Nb3Mo2Ru in P4/mmm was studied in PBEsol+DMFT, where its largest lasting magnetic moment of any d shell in the paramagnetic regime equals 0.081 μ_B, its maximum short-time (τ = 0) d-shell moment equals 1.734 μ_B and its effective mass enhancement equals 1.117.
Within HSE06, NaScSeTe in I2<sub>1</sub>2<sub>1</sub>2<sub>1</sub> is found to have a calculated band gap of 2.8 eV.
Within PBEsol, InGaAlAs<sub>3</sub> in P6<sub>3</sub>mc is found to have an average volume per atom of 24 Å³/atom.
Within HSE06, ScIr2AgB2 in Cmmm is found to have a calculated band gap of 0.0 eV.
RbCaAt<sub>3</sub> in P6<sub>3</sub>/mmc (using the CsCaAt<sub>3</sub> cell parameters) was studied in HLE17, where its calculated minimum vertical band gap equals 3.415 eV.
Within optB88-vdW, Ga<sub>3</sub>AlPN<sub>3</sub> in Pm is found to have a calculated band gap of 0.0 eV.
YSc3Zn4 in P4/mmm was studied in MS-B86bl (remark: doubtful: it includes the strain energy of another functional's geometry), where its formation energy per atom equals -0.4 eV/atom.
Within PBEsol, Ti<sub>4</sub>GaSn in C2/m is found to have a minimum optical phonon frequency ω<sub>min</sub> at the Γ point (imaginary modes negative) of 104.7 cm⁻¹, an electron-phonon coupling parameter of 0.264 and an electronic mean free path at T = 300 K of 5.448 nm.
Ba<sub>4</sub>AsTe<sub>2</sub>I in I4/mmm was studied in PET-OMAD-S (machine-learned potential), where its shear modulus (VRH average) equals 14.89 GPa, its Young's modulus (Voigt–Reuss–Hill average) equals 37.94 GPa, its C<sub>11</sub> equals 72.09 GPa, its C<sub>12</sub> equals 7.61 GPa, its C<sub>13</sub> equals 9.28 GPa and its C<sub>33</sub> equals 56.69 GPa.
Within PBEsol, MgCdZn<sub>2</sub>O<sub>4</sub> in Amm2 (remark: without LO-TO splitting) is found to have a highest optical phonon frequency at Γ of 572 cm⁻¹.
Ru<sub>4</sub>NiPd<sub>3</sub>Si<sub>4</sub> in I-42m was studied in r²SCAN (remark: doubtful: the cell is unstable against strain in DFT), where its C<sub>44</sub> equals 59.13 GPa, its Poisson's ratio (Hill) equals 0.377, its polycrystalline longitudinal elastic wave velocity v<sub>l</sub> equals 5.472 km/s, its aggregate shear-wave velocity V<sub>S</sub> equals 2.432 km/s and its Debye temperature from elastic wave velocities equals 341.7 K.
Within v2-sregTM, SnSiO<sub>4</sub> in Cmmm (-1% axial strain in the [001] direction) is found to have a calculated minimum vertical band gap of 2.620 eV.
Within r²SCAN, Ti4NbMo3C4 in R3m is found to have a formation energy per atom of -0.5 eV/atom.
NbNiCuIn in F-43m was studied in r²SCAN, where its calculated band gap equals 0.0 eV.
HfNb3CN3 in P3m1 was studied in PBEsol, where its average volume per atom equals 11 Å³/atom.
Zr<sub>2</sub>Al in I4/mcm was studied in LDA, where its formation energy per atom equals -0.3 eV/atom.
Al4P3Sb in Pmm2 was studied in r²SCAN, where its max. Γ phonon freq. (computed cell) equals 434.1 cm⁻¹.
Within HISS, RbKLiP in P6<sub>3</sub>mc (remark: doubtful: it relaxed to a cell whose proportions differ from the given one's by over 8%) is found to have a calculated band gap of 1.2 eV.
Within vdW-DF2, CaO in P6<sub>3</sub>/mmc (remark: without LO-TO splitting) is found to have a highest optical phonon frequency at Γ of 373 cm⁻¹. As measured, CaO (Fm-3m) has a highest zone-centre phonon of 295 cm⁻¹ (infrared dielectric response).
Within r²SCAN, Sr<sub>3</sub>STe<sub>2</sub> in C2/m is found to have a static relative permittivity of 11.
Within r²SCAN, AuCuAl<sub>2</sub>Se<sub>4</sub> in I-4 is found to have a hole effective mass m<sub>h</sub>* harmonically averaged over directions of 0.470 mₑ.
Within r²SCAN, WAl<sub>5</sub> in R32 (+2.4% axial strain in the [1-100] direction) is found to have an average volume per atom of 15 Å³/atom.
Bi4Te3S3 in Pmn21 (+2.25% shear strain between [010] and [100]) was studied in HSE06+D3(BJ), where its calculated band gap equals 1.2 eV. In the lab, unstrained Bi2Te1.5S1.5 (alloy, R-3m) shows a band gap of 0.2 eV (ARPES at 10-80 K).
NbPtTl in F-43m was studied in HSE06, where its CBM effective mass equals 0.73 mₑ.